Computed values

Compound, Space group, Case, Method, Remark, Result, measured
CrSi2-type tantalum digermanide, -, -, optB86b-vdW, -, volume per atom 16.1 Å³/atom, volume = 15.79 Å³/atom (diffraction)
trirutile zinc antimonate, -, -, r²SCAN, -, "κ_L along the highest-κ direction at 300 K (r2SCAN, BTE) 19.87 W m-1 K-1", -
triclinic cesium tin sulfide CsSnS₃, #2, "element: S, site: S2", BSE on r2SCAN, -, redshift of the first sulfur K-edge peak from the conduction band onset by the Bethe-Salpeter equation 1.1 eV; X-ray linear dichroism (XLD) at the sulfur K edge 0.53 Mb, -
Lu6WO12, R-3, "temperature: 900, bands: hse06, carriers: electrons, doping: 19", "strained cells' levels (r2SCAN, without spin-orbit coupling)", -, deformation potential constant E_1 for electrons 1.1 eV, -
Sr2HoMoO6, P21/c, -, r²SCAN, -, formation energy per atom -3.08 eV per atom, -
ScTe5, Cmcm, -, r2SCAN+D4, -, volume per atom 33.9 Å³/atom, -
monoclinic Fe₇GaAl₄ intermetallic, #8, -, r²SCAN, -, formation energy per atom -0.16 eV per atom, -
RbW2O6, Fd-3m, -, GGA-PBEsol, -, magnetization M 0.11 μ_B/atom, -
monoclinic titanium vanadium carbide Ti₂V₂C₃, #12, (101)-oriented surface, r²SCAN, -, E_surf 2.31 J/m2, -
TaBe2, Fd-3m, -, "Eliashberg theory (on r2SCAN's linear response, with PBEsol's spin-orbit correction)", -, "Sommerfeld constant from r2SCAN with any spin-orbit coupling correction included 3.68 mJ/(mol K²); anisotropic Eliashberg T_c (r2SCAN, with any spin-orbit correction) 0.0 K; electron-phonon coupling strength 0.30; superconducting critical temperature T_c from the isotropic Eliashberg equations 0.0 K; λ × mean-squared phonon energy from r2SCAN (SOC correction included, if any) 385 meV²; ω_log (r2SCAN, with any SOC correction) 23.4 meV", -
triclinic NbSe₂Br₂, #2, -, r2SCAN+rVV10, -, "lattice thermal conductivity along the a axis at 300 K from the Boltzmann transport equation with r2SCAN 3.86 W m-1 K-1; phonon thermal conductivity along b at 300 K from r²SCAN Boltzmann transport calculations 5.72 W m-1 K-1; κ_ph ∥ c (300 K, BTE, r2SCAN) 1.58 W m-1 K-1; mean free path above which phonons carry half of the heat at 300 K (Boltzmann transport, r²SCAN) 49.8 nm; lattice contribution to the thermal conductivity at 300 K (directional average, single isotope per element, r2SCAN + BTE) 3.65 W m-1 K-1; r2SCAN BTE 4ph share of heat-carrying phonon scattering at T = 300 K 5.1 %", -
monoclinic yttrium nitride Y₆N₅, #12, gap: HSE06, an index that was given by hand, with an index that was given by hand, mask's best-focus shift between two pitches 17.7 nm; thickness for OD 3 at 193 nm 82 nm; optical constant n of the film at a wavelength of 193 nm 5.10, -
Hf2Se, P63/mmc, -, r2SCAN+rVV10, -, calculated energy band gap 0.00 eV, -
wolframite-type indium orthotantalate, -, -, "HSE06, on the structure from r2SCAN, of the electrons alone, at long wavelengths", -, optical birefringence from the HSE06 hybrid functional 0.074; index of refraction calculated with HSE06 2.061, -
orthorhombic Ca₂BiO₂(AsO₄), #36, -, "AMSET without the carriers' screening of phonons (r2SCAN's bands fitted to HSE06's, with spin-orbit coupling)", -, "μ_n at 600 K from AMSET 2 cm² V⁻¹ s⁻¹; (S²σ)_max (n-type, T = 600 K, AMSET) 2.3 μW/(cm K²); Seebeck coefficient calculated with AMSET at 600 K and an electron concentration of 10¹⁹ cm⁻³ -426 μV/K; maximum figure of merit zT under electron doping at 600 K using an assumed lattice thermal conductivity 0.13; AMSET electron mobility along the second-best axis at 600 K 2 cm² V⁻¹ s⁻¹; 1/τ_POP (electrons, pure crystal, 600 K) 605.9 per ps", -
orthorhombic yttrium manganese boride YMn₂B₆, #71, -, r²SCAN, -, density ρ 5.33 g/cm³; E_hull (compound itself excluded from the hull) 5 meV/atom; E_coh 5.86 eV per atom; electronic density of states at the Fermi level N(E_F) 0.18 per eV per atom, -
monoclinic Zr₂NiGa₃ intermetallic, #8, -, anisotropic Eliashberg theory in r2SCAN, -, "anisotropic Eliashberg T_c (r2SCAN, with any spin-orbit correction) 0.1 K", -
trigonal Hg₃TiS₂F₆, #164, -, r2SCAN+U+rVV10, -, volume per atom 18.4 Å³/atom, -
tetragonal zinc beryllium sulfide Zn₄BeS₅, #119, -, a fit to the RPA's screening (on r2SCAN's bands), -, range-separation parameter of the model dielectric function 1.29 Å⁻¹, -
orthorhombic lanthanum gallium telluride LaGaTe₂, #63, -, HSEsol, -, calculated energy band gap 0.00 eV, -
orthorhombic ZnSiAsP, #24, -, "a model fitted to full electron-phonon transport (PBEsol, on bands fitted to HSE06's, with spin-orbit coupling)", -, "maximum n-type power factor (direction-averaged, from a model fitted to full matrix elements) 21 μW/(cm K²)", -
tetragonal ZnAlBS₄, #82, (110)-oriented surface, r2SCAN+rVV10, -, IP 6.62 eV, -
monoclinic titanium oxide Ti₁₀O₁₃, #12, (010)-oriented surface, r²SCAN, -, electron work function 2.30 eV, -
xanthiosite (Ni3(AsO4)2), P21/c, "gap: own, wavelength: 589, thickness: 50", "r2SCAN+U with independent particles and r2SCAN+U's gap, at long wavelengths", -, zero-frequency IPA refractive index n(0) 1.99; independent-particle birefringence Δn in the long-wavelength limit 0.061, -